First-principles data

## Mg2AsP3 (space group C2)
TPSS results
calculated band gap: 1.23 eV

## AgAlTe2 (space group Pmn21), +1.6% biaxial strain in the (100) plane
DFT-PBEsol results
calculated band gap: 0.00 eV
expt.: unstrained AgAlTe2 (I-42d): band gap = 2.27 eV (300 K, room-temperature measurement quoted from Tell et al.)

## HgWO4 (space group I4_1/a)
hybrid DFT (HSE06) results
calculated band gap: 3.51 eV

## MgZn5S5Se (space group P3m1), using the CdZn5S5Se cell parameters
CAM-B3LYP results
calculated band gap: 5.46 eV

## Mg5ZnO6 (space group P-3m1), under 20 GPa pressure
hybrid DFT (HSE06) results
calculated band gap: 6.17 eV

## CaTlSbCl6 (space group P312)
MVS results
calculated band gap: 3.52 eV

## Y2NO (space group R-3m), on the lattice of Sc2NO
hybrid DFT (HSE06) results
calculated band gap: 0.00 eV

## V2Zn5Fe (space group C222), using the V2AlZn5 cell parameters
DFT (LDA) results
remark: doubtful
calculated band gap: 0.00 eV